Simulation summary

At the r2SCAN meta-GGA level, O'3-NaNiO2 (C2/m) shows an average volume per atom of 9.8 A^3/atom. As measured, it has a volume of 9.98 Å³/atom (diffraction). According to r2SCAN+U, LiMnF4 (P-1) has an average volume per atom of 16.3 A^3/atom. According to r2SCAN meta-GGA, U5CAs2S2 (C2/m) has an average volume per atom of 22.1 A^3/atom. At the r2SCAN+U level, LiMnGe2O6 (C2/c) shows an average volume per atom of 10.7 A^3/atom.